compound; space group; system; method; remark; result; experiment
Ta3Nb2C5; Cm; +0.5% uniaxial strain along [001]; DFT (PBEsol); -; "unit-cell parameter a 12.56 Å; lattice parameter b 3.024 Å; lattice constant c 5.995 Å; density ρ 11.54 g cm⁻³; mean nearest-neighbour distance 2.251 Å; min. Ta–1NN distance 2.242 Å"; -
rhombohedral BaTiO3; R3m; -1.5% biaxial strain in the (0001) plane; DFT (PBEsol); -; volume per atom 12.5 Å³ per atom; unstrained BaTiO3 (R3m): volume 12.84 Å³/atom (diffraction)
ordered Mg₀.₇₅Zn₀.₂₅O; Pm-3m; -; PW91; doubtful: it includes the strain energy of another functional's geometry; E_form -2.47 eV per atom; -
LiNbO₂; P6₃/mmc; ε_[0001] = -1.2%, uniaxial; DFT-LDA; -; electron band mass 1.63 m0; -
ordered Sr₀.₅Ca₀.₅GaHF₄; I4/mmm; +1% (100) biaxial strain; DFT (PBEsol); doubtful; electron band mass 2.98 m0; -
Sr2Pd5Cd5; P-6m2; -; PET-OMAD-S (machine-learned potential); -; "VRH shear modulus G 34.22 GPa; VRH Young's modulus 90.04 GPa; stiffness matrix element C11 118.8 GPa; stiffness matrix element C12 53.84 GPa; stiffness matrix element C13 59.40 GPa; stiffness matrix element C33 157.0 GPa"; -
fcc Co; -; magnetic ordering: ferromagnetic; DFT (PBEsol); -; magnetic moment 1.61 μ_B/atom; Co (fcc, Fm-3m): saturation moment per atom 1.7 μB (bulk phase value)
ordered In₀.₅Ga₁.₅O₃; Cm; -2% (010) biaxial strain; DFT (PBE); -; volume per atom 11.6 Å³ per atom; -
Cs2TlFeF6; Fm-3m; +2.25% shear strain between [110] and [001]; DFT-LDA; -; "mean nearest-neighbour distance 2.232 Å; min. Fe–1NN distance 1.923 Å; longest Fe–neighbour distance in the first coordination sphere 1.923 Å"; -
Ca₃CdCu₂O₆; P2/m; -; DFT (PBE); -; E_form -1.73 eV per atom; -
T1-phase NaNbO₃; -; -; LAK; doubtful: it includes the strain energy of another functional's geometry; ΔE (vs. Pm-3m phase) -36.61 meV per atom; -
ordered Ta₀.₂₅Nb₀.₇₅N; P-6m2; (0001) biaxial strain, ε∥ = +1.5%, ε⊥ = 0; DFT (PBE); -; "E(ε) − E(0) 11.38 meV per atom; direction-averaged in-plane stress σip (positive for tension) 10.93 GPa"; -
HfMn₆Sn₆; P6/mmm; -; DFT (PBE); -; volume per atom 17.4 Å³ per atom; -
BaCoPtAs₂; I-4m2; -; MACE-MPA-0 (machine-learned potential); "not the ground state; without LO-TO splitting"; maximum zone-center phonon frequency (no LO-TO splitting) 189 cm-1; -
CaHfO₂F₂; R3m; -; SevenNet-0 (machine-learned potential); -; E_form -3.58 eV per atom; -
GaAlNP; Pmm2; +2% (001) biaxial strain; r2SCAN+D3(BJ); -; volume per atom 15.2 Å³ per atom; -